{"formula": "CSnTi2 MAX phase", "xc": "PBEsol", "cell volume per atom [A^3/atom]": 15}
{"formula": "tetragonal Cu2MoTaTi2", "sg": "P4mm, No. 99", "case": "1 + 1 superlattice", "xc": "SevenNet-l3i5 (machine-learned potential)", "cell volume per atom [A^3/atom]": 15}
{"formula": "trigonal ordered Mo0.5W0.5Al5", "sg": "P312, No. 149", "case": "1 + 1 superlattice", "xc": "mBEEF", "cell volume per atom [A^3/atom]": 15}
{"formula": "tetragonal Al3IrRh2", "sg": "P4/mmm, No. 123", "xc": "HSE12s", "cell volume per atom [A^3/atom]": 13}
{"formula": "monoclinic Br2Cl2Zr", "sg": "P2/c, No. 13", "xc": "rev-vdW-DF2", "cell volume per atom [A^3/atom]": 30}
{"formula": "hexagonal AuGa2PdZr2", "sg": "P-6m2, No. 187", "case": "1 + 1 superlattice", "xc": "HSE06", "cell volume per atom [A^3/atom]": 18}
{"formula": "trigonal ordered K0.5Na0.5CuSe", "sg": "P-3m1, No. 164", "xc": "optB88-vdW", "cell volume per atom [A^3/atom]": 22}
{"formula": "cubic FeHf2Ir", "sg": "Fm-3m, No. 225", "xc": "LDA", "cell volume per atom [A^3/atom]": 16}
{"formula": "tetragonal Cu3In", "sg": "I4/mmm, No. 139", "xc": "vdW-DF-C09", "remark": "doubtful: it relaxed to a cell whose proportions differ from the given one's by over 8%", "cell volume per atom [A^3/atom]": 14}
{"formula": "rhombohedral Ir3Ru3V2", "sg": "R-3m, No. 166", "case": "1 + 1 superlattice", "xc": "HSE06", "cell volume per atom [A^3/atom]": 13}
{"formula": "orthorhombic AuLiS", "sg": "Cmcm, No. 63", "xc": "PBEsol", "cell volume per atom [A^3/atom]": 22, "measured": "AuLiS (Fddd): volume = 18.69 Å³/atom (153 K, diffraction)"}
{"formula": "monoclinic CaGeIrPtSi", "sg": "P2_1/m, No. 11", "case": "2 + 2 superlattice", "xc": "SevenNet-0 (machine-learned potential)", "cell volume per atom [A^3/atom]": 18}
{"formula": "orthorhombic CoRhSiTi", "sg": "Cmmm, No. 65", "case": "2 + 2 superlattice", "xc": "PET-OMat-S (machine-learned potential)", "cell volume per atom [A^3/atom]": 13}
{"formula": "orthorhombic GeNTi3", "sg": "Cmcm, No. 63", "xc": "PBEsol", "cell volume per atom [A^3/atom]": 13}
{"formula": "tetragonal CoRuSc4", "sg": "I422, No. 97", "xc": "r2SCAN", "cell volume per atom [A^3/atom]": 19}
{"formula": "SrPd2Al", "sg": "Pmmn", "xc": "PBEsol", "cell volume per atom [A^3/atom]": 22}